Calculated properties

We ran r2SCAN meta-GGA on CoNa3Ni2O6 (space group No. 12) and found that its formation energy from the elements is -1.46 eV per atom.
When BLiNa2O3 (space group No. 11) is calculated with r2SCAN meta-GGA, the formation energy from the elements is -2.19 eV per atom.
We ran r2SCAN+rVV10 on Mn3Rb2Te4 (space group No. 132) and found that its formation energy from the elements is -0.91 eV per atom.
We ran r2SCAN+U on monoclinic TiO (space group C2/m) and found that its formation energy from the elements is -2.60 eV per atom. In experiments on TiO (C2/m), the formation enthalpy is -542.6 kJ/mol (298 K, Kubaschewski thermochemical tables).
We ran r2SCAN meta-GGA on AlPS4 (space group No. 16) and found that its formation energy from the elements is -0.69 eV per atom.
We ran r2SCAN meta-GGA on Fe3CoAs2 (space group P4mm) and found that its formation energy from the elements is -0.03 eV per atom.
We ran r2SCAN meta-GGA on K2LaNbO6 (space group No. 113) and found that its formation energy from the elements is -2.55 eV per atom.
We ran r2SCAN meta-GGA on NaCuFe2S4 (space group Pc) and found that its formation energy from the elements is -0.68 eV per atom.